DFT results

According to DFT-PBEsol, Ga1 Hg1 Zr2 in P4/mmm has a formation energy of -0.47 eV/atom. According to DFT (LDA), C1 Mg1 Ti3 in Pm-3m (remark: doubtful: it includes the strain energy of another functional's geometry) has a formation energy of -0.37 eV/atom. According to r²SCAN-L, Ag1 Nb1 in P4/mmm has a volume of 17.6 Å³/atom. According to DFT (r2SCAN), Cu5 Sn4 in I4/mmm has a volume of 17.8 Å³/atom. At the PBEsol+SOC level, Ir1 O4 Rb4 in C2/m shows a magnetic moment of 0.29 μB/atom. According to r²SCAN+D3(BJ), As3 I2 Na1 O4 in Amm2 (at 8 GPa) has a hole mass (harmonic mean over directions) of 0.552 m_e. According to SevenNet-0 (machine-learned potential), ZnGeF6 in P-31c has a shear modulus (Hill average) of 28.91 GPa, a Young's modulus (Hill average) of 69.19 GPa, an elastic constant C11 of 64.15 GPa, an elastic constant C12 of 14.01 GPa, an elastic constant C13 of 23.54 GPa and an elastic constant C33 of 104.3 GPa. According to DFT-PBEsol, As1 Cs1 Na2 O4 in I-42m has a lowest optical phonon at the zone centre (negative if imaginary) of 88.23 cm⁻¹, a mean electronic relative permittivity of 2.809, a long-wavelength refractive index (mean over directions) of 1.676 and a birefringence (extraordinary less ordinary index) of 0.009. According to DFT (LDA), Co1 Ru5 Sn6 in C2/m ((001) biaxial strain, ε = -2.4%) has a magnetic moment of 0.14 μB/atom. At the DFT (r2SCAN) level, Ni2AuSn2 in P3m1 shows a volume of 16.9 Å³/atom. At the DFT (r2SCAN) level, Ag1 Cd2 Ce1 in Fm-3m shows a density of states within about 0.4 eV of the Fermi level of 0.700 states/eV per atom, a spin polarisation near the Fermi level of 30.06 % and a largest spin moment on one atom of 0.978 μB. At the hybrid DFT (HSE06) level, Al2 La2 Mg1 Zn1 in Immm shows a bulk modulus of 47 GPa. At the hybrid DFT (HSE06) level, Ni2 Pd1 Sc3 in P4/mmm shows a bulk modulus of 115 GPa. According to DFT-PBEsol, Mn3 Nb2 Pt1 in P63/mmc has a volume of 13.5 Å³/atom. At the DFT (r2SCAN) level, MoGa2 in P6222 (+0.75% biaxial strain in the (0001) plane) shows a density of states within about 0.4 eV of the Fermi level of 0.381 states/eV per atom, an energy relative to the unstrained cell of 1.896 meV/atom and a mean in-plane stress, positive in tension of 2.458 GPa. At the DFT-PBEsol level, I1 In2 Li1 S3 in Cm (fixed LiIn2Se3I cell) shows a computed band gap of 1.23 eV. At the HSE06+D3 level, urea (CH4N2O) (at 3 GPa) shows a computed band gap of 6.89 eV. Measurements on CH4N2O (P-421m) at ambient pressure find an optical gap of 6.18 eV (optical data). According to hybrid DFT (HSE06), Al3 Np1 in Pm-3m (+3% strain applied along the [110] axis) (remark: not the ground state) has a density of states within about 0.2 eV of the Fermi level of 0.358 states/eV per atom, a spin polarisation near the Fermi level of -13.86 %, a largest spin moment on one atom of 3.625 μB, an energy relative to the unstrained cell of -112.3 meV/atom and a uniaxial stress, positive in tension of 1.740 GPa. When unstrained Al3 Np1 (Pm-3m) is measured, the ordered moment is 1.3 μB (polycrystal, for Np, neutron diffraction and 237Np Mössbauer spectroscopy). According to LDA+U, Cl5 Mn1 Sc1 in C2/c (parallel spin configuration) (remark: doubtful: it relaxed to a cell whose proportions differ from the given one's by over 8%) has a magnetic moment of 0.71 μB/atom. At the DFT (r2SCAN) level, strontium aluminate in P21 ((100) biaxial strain, ε = -1.5%) shows an electron effective mass of 0.43 m_e. According to DFT (r2SCAN), O1 S1 Sr2 in Pmma has a density of 4.199 g/cm³, a mean distance to the nearest neighbour of 2.724 Å, a lattice constant a of 6.782 Å, a lattice constant b of 3.872 Å, a lattice constant c of 6.726 Å and a mean distance from the Sr site to its 6 nearest neighbours of 2.813 Å. At the DFT-PBEsol level, Au1 Sn2 Sr1 in Cmcm shows a density of states within about 0.2 eV of the Fermi level of 0.348 states/eV per atom. According to MEAM (force field), Co2 Fe5 Ni1 in R3m ((0001) biaxial strain, ε = +3.6%) has a volume of 12.1 Å³/atom. According to DFT-PBEsol, Co4 Sc5 Si1 in P4/mmm has a volume of 15.1 Å³/atom.